Crystal  Space group  Case  Theory  Remark  Top optical phonon [cm-1]  expt.
monoclinic SrZnF5  #15  -  r²SCAN  without LO-TO splitting  576  -
monoclinic tricalcium tungstate  #12  -3% uniaxial strain along [100]  GGA-PBEsol  without LO-TO splitting  817  unstrained Ca3WO6 (P21/c): highest zone-centre phonon 811 cm⁻¹ (powder, Raman)
4H-silicon carbide  -  at 7.5 GPa  GGA-PBEsol  without LO-TO splitting  942  SiC (3-layer polytype, F-43m) at ambient pressure: highest zone-centre phonon 795 cm⁻¹ (Raman)
half-Heusler HfIrSb  -  -  GGA-PBEsol  without LO-TO splitting  179  -